Within PBEsol, rock-salt SrO is found to have a density of 5.085 g/cm³, an average nearest-neighbor distance of 2.567 Å, an a of 5.134 Å and an average O-site bond length (6 nearest neighbors) of 2.567 Å. In experiments on SrO (Fm-3m), the density is 4.99 g/cm³ (cubic, single crystal, 300 K) and a = 5.16 Å (rocksalt, 298 K).

vacancy-ordered double perovskite Cs2HfCl6 was studied in r²SCAN, where its density equals 3.806 g/cm³, its average nearest-neighbor distance equals 2.729 Å, its a equals 10.47 Å and its average Hf-site bond length (6 nearest neighbors) equals 2.450 Å. When it is measured, the density is 3.9 g/cm³ (single crystal) and a = 10.299 Å (12 K, powder X-ray diffraction).

Within PBE, Ti2CSn MAX phase (space group P63/mmc, no. 194) is found to have a density of 6.244 g/cm³, an average nearest-neighbor distance of 2.350 Å, an a of 3.177 Å, a lattice constant c of 13.78 Å and an average Ti-site bond length (3 nearest neighbors) of 2.144 Å. Experimentally, it has a density of 6.4 g/cm³ (theoretical density from lattice parameters) and a = 3.163, c = 13.675 Å.

La2TiFeO6 (space group P4/mmm) was studied in PBE, where its density equals 6.502 g/cm³, its average nearest-neighbor distance equals 2.100 Å, its a equals 3.909 Å, its lattice constant c equals 7.981 Å and its average Fe-site bond length (6 nearest neighbors) equals 1.987 Å.

MgZn4Se3Te2 (space group R3m, no. 160) was studied in PBEsol, where its density equals 5.096 g/cm³, its average nearest-neighbor distance equals 2.486 Å, its a equals 4.153 Å, its lattice constant c equals 50.91 Å and its average Zn-site bond length (4 nearest neighbors) equals 2.530 Å.

Within r²SCAN, SrAlSnH (space group P3m1, no. 156) is found to have a density of 4.341 g/cm³, an average nearest-neighbor distance of 2.187 Å, an a of 4.494 Å, a lattice constant c of 5.126 Å and an average Sn-site bond length (3 nearest neighbors) of 2.674 Å.

Ga2SbAs (space group P3m1, no. 156) was studied in PBEsol, where its density equals 5.446 g/cm³, its average nearest-neighbor distance equals 2.508 Å, its a equals 4.155 Å, its lattice constant c equals 6.854 Å and its average Sb-site bond length (4 nearest neighbors) equals 2.606 Å.

Within PBE, Mn6AlSn (space group P-6m2, no. 187) (remark: not the ground state) is found to have a density of 7.514 g/cm³, an average nearest-neighbor distance of 2.533 Å, an a of 5.350 Å, a lattice constant c of 4.237 Å and an average Al-site bond length (12 nearest neighbors) of 2.663 Å.

Within PBEsol, RuNiGe (space group P63/mmc) is found to have a density of 10.09 g/cm³, an average nearest-neighbor distance of 2.451 Å, an a of 4.179 Å, a lattice constant c of 5.057 Å and an average Ru-site bond length (11 nearest neighbors) of 2.604 Å.

Within PBEsol, CsCl-type YRh ([001] axis strained uniaxially by -2.25%) is found to have a density of 8.278 g/cm³, an average nearest-neighbor distance of 2.924 Å, a shortest bond length from Y to its first coordination sphere of 2.924 Å, a maximum first-shell Y–neighbour separation r_max of 2.924 Å and an average strain perpendicular to the loading direction of 0.892 %.

LiInAsCl (space group P-6m2) was studied in PBE, where its density equals 3.356 g/cm³, its average nearest-neighbor distance equals 2.617 Å, its a equals 5.034 Å, its lattice constant c equals 5.235 Å and its average As-site bond length (2 nearest neighbors) equals 2.617 Å.

InNa3O2 (space group Pmmm, no. 47) was studied in r²SCAN, where its density equals 3.508 g/cm³, its average nearest-neighbor distance equals 2.252 Å, its a equals 3.366 Å, its b-axis lattice constant equals 4.406 Å, its lattice constant c equals 6.887 Å and its average Na-site bond length (2 nearest neighbors) equals 2.300 Å.